Simulation summary

Q: What does GGA-PBE give for C2 Mo1 Ta1 (space group P4/mmm, no. 123) (uniaxially strained by +1% along [110])?
A: The computed band gap is 0.0 eV.

Task: estimate the GGA-PBEsol result for AuNiPdSn (space group P3m1) (-3% biaxial strain in the (11-20) plane, other dimensions held).
Answer: computed band gap 0.0 eV

Task: estimate the HSE06@PBE result for Al4 B1 In1 N6 (space group P3m1, no. 156).
Answer: computed band gap 2.3 eV

Q: What does GW (G0W0@PBE) give for Ge1 O4 Si1 (space group Cmmm, no. 65) (uniaxially strained by -2% along [100])?
A: The computed band gap is 5.2 eV.

Task: estimate the GGA-PBE result for Ge5 N8 Sn1 (space group Pm, no. 6) ((100) in-plane biaxial strain of +1%, no out-of-plane cell relaxation).
Answer: computed band gap 1.1 eV

Task: estimate the GGA-PBEsol result for Ag1 Cl2 Cu1 (space group P-4m2, no. 115).
Answer: computed band gap 0.3 eV

Q: What does HSE06@PBE give for Bi2 Sb2 Se1 Te5 (space group Cm, no. 8) (+4.5% strain along [010], no Poisson relaxation) (remark: doubtful: the gap is so narrow that the bands may be crossed or inverted)?
A: The computed band gap is 0.1 eV.

Task: estimate the HSE03 result for a 2D form of As1 S3 Sb1.
Answer: computed band gap 1.2 eV

In experiments on unstrained SiO2 (amorphous), the band gap is 8.9 eV (approximate).
Q: What does HSE06@PBE give for silicon dioxide (SiO2) (space group Pna2_1, no. 33) ((001) in-plane biaxial strain of +3%)?
A: The computed band gap is 7.2 eV.

Task: estimate the r2SCANh result for Br1 Cu1 O2 Sr2 (space group R-3m, no. 166).
Answer: computed band gap 3.8 eV

Experimentally, Mo2 Se3 Te1 (alloy, P63/mmc) has an optical gap of 1.42 eV (1 layer, photoluminescence peak).
Q: What does HSE06 give for Mo2 Se3 Te1 (space group P3m1, no. 156) (+2.4% strain along [11-20], no Poisson relaxation)?
A: The computed band gap is 1.0 eV.

Q: What does GGA-PBE give for Ga3 In2 P1 Sb4 (space group R3m, no. 160)?
A: The computed band gap is 0.0 eV.